monoclinic LiCuClBr (Pm, no. 6), (1+1) SL / PBEsol / mean atomic volume 21.0 Å^3/atom
rhombohedral Hf2CN (R-3m, no. 166) / MACE-MPA-0 (machine-learned potential) / mean atomic volume 12.1 Å^3/atom
tetragonal intermetallic CoNiCu2 (P4mm, no. 99) / EAM (force field) / mean atomic volume 11.4 Å^3/atom
rhombohedral Mg3Zn3S4Se2 (R3, no. 146), (2+2) SL / PBEsol / mean atomic volume 21.9 Å^3/atom
orthorhombic Ta2AsP (Imm2, no. 44) / PET-OMat-S (machine-learned potential) / mean atomic volume 16.7 Å^3/atom
monoclinic intermetallic Hf5Nb (Cm, no. 8) / PET-OMAD-S (machine-learned potential) / mean atomic volume 21.0 Å^3/atom
In3GaTeSeS2 (P3m1), 2 + 2 superlattice / r²SCAN+D3(BJ) / mean atomic volume 28.2 Å^3/atom
trigonal sodium lithium aluminum sulfide (NaLiAl2S4) (P3m1, no. 156), (2+2) SL / PBE / mean atomic volume 22.0 Å^3/atom
trigonal GaInNAs (P3m1, no. 156) / PBEsol / mean atomic volume 18.6 Å^3/atom
tetragonal zirconium titanium chromium nitride (ZrTiCr2N4) (P4/mmm, no. 123), (2+2) SL / PET-OMat-S (machine-learned potential) / mean atomic volume 10.1 Å^3/atom
rhombohedral intermetallic NbW3 (R-3m, no. 166) / r2SCAN / mean atomic volume 16.4 Å^3/atom
NaCl-type AlAs / GFN1-xTB (tight binding) / mean atomic volume 16.6 Å^3/atom [experiment: AlAs (F-43m): volume 22.67 Å³/atom (diffraction)]
trigonal intermetallic IrPt (P-3m1, no. 164), (4+4) SL / CHGNet 0.3.0 (machine-learned potential) / mean atomic volume 15.1 Å^3/atom
WMoSe2S2 (P-6m2), 4 + 4 superlattice / LDA / mean atomic volume 18.2 Å^3/atom
Pb2Sn2S2TeSe (Pm), 1 + 1 superlattice / PBEsol / mean atomic volume 27.2 Å^3/atom
tetragonal intermetallic AgPt (P4/mmm, no. 123), (1+1) SL / PBE / mean atomic volume 16.6 Å^3/atom
monoclinic intermetallic NbMoNi6 (P21/m, no. 11), (2+2) SL / PBE / mean atomic volume 12.1 Å^3/atom
monoclinic Ga3AlP2SbAs (Pm, no. 6), (2+2) SL / PET-OMat-S (machine-learned potential) / mean atomic volume 23.7 Å^3/atom
trigonal titanium niobium chromium nitride (TiNbCrN3) (P-3m1, no. 164) / LDA / mean atomic volume 9.3 Å^3/atom
Ba2F2BrCl (P21/m), 2 + 2 superlattice / PET-MAD-S 1.6 (machine-learned potential) / mean atomic volume 24.5 Å^3/atom
rhombohedral gallium aluminum phosphide (GaAlP2) (R3m, no. 160) / PBEsol / mean atomic volume 20.3 Å^3/atom
D0a MoNi3 / PW91 / mean atomic volume 11.9 Å^3/atom [experiment: volume 11.90 Å³/atom (diffraction)]
orthorhombic intermetallic Nb2Re (Fmmm, no. 69) / MACE-MPA-0 (machine-learned potential) / mean atomic volume 17.0 Å^3/atom
tetragonal lead hafnium oxide (PbHfO3) (P4mm, no. 99) / SevenNet-l3i5 (machine-learned potential) / mean atomic volume 14.5 Å^3/atom [experiment: PbHfO3 (Pbam): volume 13.97 Å³/atom (diffraction)]
orthorhombic intermetallic Li2Al3Ag3 (Pmmn, no. 59), (2+2) SL / PET-MAD-S 1.6 (machine-learned potential) / mean atomic volume 16.0 Å^3/atom
Li2TeO3 (Cc) / SevenNet-0 (machine-learned potential) / mean atomic volume 13.2 Å^3/atom [experiment: Li2TeO3 (C2/m): volume 27.53 Å³/atom (diffraction)]
tetragonal intermetallic CuPt (P4/mmm, no. 123), (1+1) SL / PBE / mean atomic volume 13.9 Å^3/atom
orthorhombic InAl3As2P2 (Pmm2, no. 25), (2+2) SL / r2SCAN / mean atomic volume 22.9 Å^3/atom
tetragonal In2PAs (P-4m2, no. 115) / GFN1-xTB (tight binding) / mean atomic volume 27.2 Å^3/atom
wurtzite CdS (P63mc, no. 186) / LDA / mean atomic volume 24.1 Å^3/atom [experiment: volume 25.12 Å³/atom (diffraction)]
rock-salt HfC (Fm-3m) / PBE / mean atomic volume 12.5 Å^3/atom
W2S3Se (P3m1) / GFN1-xTB (tight binding) / mean atomic volume 17.4 Å^3/atom